Calculated properties

compound & space group & system & expt. & method & volume per atom [Å3/atom] \\
\hline
AlAg₂Y & No. 225 & - & - & PET-OMAD-S (machine-learned potential) & 19 \\
In & I4/mmm & at 1 GPa & In (I4/mmm) at ambient pressure: volume 25.49 Å³/atom (diffraction) & r²SCAN+rVV10 & 25 \\
CsCl-type RuTi & - & - & volume 14.42 Å³/atom (diffraction) & DFT (PBE) & 15 \\
c-boron nitride & - & - & volume 5.91 Å³/atom (diffraction) & rSCAN & 6 \\
rock-salt sodium chloride & - & at a pressure of 6 GPa & NaCl (Fm-3m) at ambient pressure: volume 22.43 Å³/atom (diffraction) & DFT (PBEsol) & 19 \\
fergusonite lanthanum niobate & No. 15 & - & volume 13.95 Å³/atom (diffraction) & DFT (PBEsol) & 14 \\
NaCl-type strontium selenide & - & biaxial ε_∥ = +3%, (001) plane & unstrained SrSe (Fm-3m): volume 30.23 Å³/atom (diffraction) & WC & 31 \\
W₃Mo & No. 225 & - & - & DFT (PBEsol) & 16 \\